{"compound": "La2Mn2Ni", "space_group": "Cmce", "method": "PBE", "E_form [eV/atom]": 0.08}
{"compound": "Ge₂SbAlS₅", "system": "isolated sheet, +1.6% biaxial strain in its plane", "method": "HSE06", "remark": "doubtful", "electron affinity χ [eV]": 4.17}
{"compound": "HfZrCl8", "space_group": "P-1", "method": "PBE+D3(BJ)", "remark": "doubtful", "harmonic mean of the directional hole effective masses [m₀]": 1.947}
{"compound": "cubic ordered Hf₀.₂₅Zr₀.₇₅N", "space_group": "Pm3̄m", "method": "PBEsol", "νH": 0.251, "polycrystalline longitudinal sound velocity [km/s]": 7.410, "polycrystalline shear wave velocity [km/s]": 4.275, "Debye temperature from elastic constants [K]": 622.8}
{"compound": "orthorhombic BN", "space_group": "Fmm2", "system": "-1% uniaxial strain along [010]", "method": "rev-vdW-DF2", "cell volume per atom [A^3/atom]": 8.9, "lab value": "unstrained BN (F-43m): volume = 5.91 Å³/atom (diffraction)"}
{"compound": "rhombohedral CdZrO₃", "space_group": "R3c", "system": "+1.5% uniaxial strain along [1-100]", "method": "PBEsol", "average transverse strain [%]": -0.561}
{"compound": "orthorhombic CSi₂O₆", "space_group": "C222", "method": "LDA", "theoretical direct band gap [eV]": 5.927}
{"compound": "AlGa₅Se₆", "system": "isolated sheet, +1.5% biaxial strain in its plane", "method": "HSE06@PBE", "remark": "doubtful", "electron affinity χ [eV]": 3.81}
{"compound": "Sc3BN4", "space_group": "Cmc21", "method": "PBE", "effective mass of electrons [m₀]": 0.73}
{"compound": "trigonal In₃ScAl₂N₆", "space_group": "P31m", "system": "-0.8% uniaxial strain along [11-20]", "method": "PET-MAD-S 1.6 (machine-learned potential)", "cell volume per atom [A^3/atom]": 13.5}
{"compound": "cubic LaH₃", "system": "+1% uniaxial strain along [110]", "method": "MACE-MPA-0 (machine-learned potential)", "cell volume per atom [A^3/atom]": 10.8}
{"compound": "BiSbSe₃", "system": "isolated sheet", "method": "PBEsol", "mean nearest-neighbour (NN) spacing [angstrom]": 2.844, "out-of-plane distance between the outermost atoms [angstrom]": 6.917, "unit-cell edge length a [angstrom]": 4.049, "mean first-shell distance at the Se site [angstrom]": 2.911}
{"compound": "tetragonal PdZnAl₄", "space_group": "I422", "system": "+2.4% biaxial strain in the (100) plane, other dimensions held", "method": "PBE", "mean nearest-neighbour (NN) spacing [angstrom]": 2.662, "shortest bond length from Pd to its first coordination sphere [angstrom]": 2.571, "longest Pd–X distance (X = first-shell neighbor) [angstrom]": 2.717}
{"compound": "rutile CrO₂", "space_group": "P4₂/mnm", "system": "started as rutile", "method": "PBEsol", "E_form [eV/atom]": -1.99, "lab value": "formation enthalpy = -598 kJ/mol, or -2.066 eV/atom (298 K)"}
{"compound": "HgCdSeTe", "space_group": "Pmm2", "system": "on the lattice of HgZnSeTe", "method": "PBE+D3", "remark": "without LO-TO splitting", "highest optical phonon frequency at Γ [cm⁻¹]": 210}
{"compound": "tetragonal Fe₆PtPd", "space_group": "P4/mmm", "method": "EAM (force field)", "Voigt–Reuss–Hill shear modulus [GPa]": 42.79, "Hill-averaged Young's modulus [GPa]": 117.1, "single-crystal elastic constant C11 [GPa]": 169.1, "single-crystal elastic constant C12 [GPa]": 136.9, "single-crystal elastic constant C13 [GPa]": 138.4, "single-crystal elastic constant C33 [GPa]": 167.6}
{"compound": "Ti2TaNbSi8", "space_group": "Cm", "system": "-1% uniaxial strain along [001]", "method": "PBEsol", "cell volume per atom [A^3/atom]": 14.2}
{"compound": "orthorhombic ZrHf₂MoSi₈", "space_group": "C222", "system": "on the lattice of ZrTi2MoSi8", "method": "WC", "density of states within about 0.4 eV of the Fermi energy [states/eV per atom]": 0.279}
{"compound": "trigonal ZnPbPAs", "space_group": "P3m1", "method": "PBE+D3", "E_form [eV/atom]": 0.00}
{"compound": "rhombohedral Mn₃FeSi₄", "space_group": "R3", "system": "+2% uniaxial strain along [0001]", "method": "PBE", "average transverse strain [%]": -0.442}
{"compound": "tetragonal TlInTe₅", "space_group": "I4̄", "system": "I-4 order with 33% unlike pairs", "method": "r2SCAN+D3(BJ)", "remark": "doubtful: it includes the strain energy of another functional's geometry", "configurational energy relative to the ordered I4̄ structure containing 100% unlike pairs [meV atom⁻¹]": -0.572}
{"compound": "trigonal WNbS₂Te₂", "space_group": "P3m1", "system": "-3% uniaxial strain along [11-20]", "method": "r²SCAN", "density of states at the Fermi level [states/eV per atom]": 0.790}
{"compound": "trigonal ordered HgS₀.₆₂₅Se₀.₃₇₅", "space_group": "P3m1", "method": "PET-OMat-S (machine-learned potential)", "single-crystal elastic constant C44 [GPa]": 13.39}
{"compound": "rhombohedral MoV₄P₅", "space_group": "R3̄m", "system": "at 8 GPa", "method": "PBEsol", "unit-cell edge length a [angstrom]": 3.321, "cell parameter along the c axis [angstrom]": 41.28, "theoretical density [g/cm3]": 5.742, "mean nearest-neighbour (NN) spacing [angstrom]": 2.344, "mean bond length between the P site and its 6 nearest neighbours [angstrom]": 2.361}
{"compound": "hexagonal Ni₂Ge", "space_group": "P6₃/mmc", "method": "PBEsol", "cell volume per atom [A^3/atom]": 11.5}
{"compound": "rhombohedral K₂Li₂AsBr", "space_group": "R3m", "system": "at 2 GPa", "method": "HSEsol", "theoretical bandgap energy [eV]": 0.88}
{"compound": "β-LiPb", "space_group": "Pm3̄m", "system": "-3.6% uniaxial strain along [110]", "method": "PBEsol", "density of states within about 0.2 eV of the Fermi energy [states/eV per atom]": 0.342, "average band velocity magnitude at EF [10⁵ m/s]": 13.68, "strain energy [meV atom⁻¹]": 4.749, "uniaxial stress (+ tensile, − compressive) [GPa]": -1.988}
{"compound": "tetragonal ordered CaZr₀.₅Ti₀.₅O₃", "space_group": "P4/mmm", "system": "on the lattice of Sr2ZrTiO6", "method": "PBEsol", "theoretical bandgap energy [eV]": 1.55}
{"compound": "tetragonal ordered Hf₀.₅Ti₀.₅RuO₄", "space_group": "P4mm", "method": "optB88-vdW", "remark": "doubtful: it includes the strain energy of another functional's geometry", "E_form [eV/atom]": -2.27}
{"compound": "orthorhombic HfO₂", "space_group": "Pbcn", "method": "SCAN", "remark": "doubtful", "harmonic mean of the directional hole effective masses [m₀]": 2.950}
{"compound": "orthorhombic HfNb₃O₈", "space_group": "Pmmm", "system": "+1.6% biaxial strain in the (001) plane", "method": "LAK", "density of states within about 0.4 eV of the Fermi energy [states/eV per atom]": 0.443}
{"compound": "antifluorite Rb2Te", "space_group": "Fm-3m", "method": "PET-MAD-S 1.6 (machine-learned potential)", "remark": "without LO-TO splitting", "highest optical phonon frequency at Γ [cm⁻¹]": 84}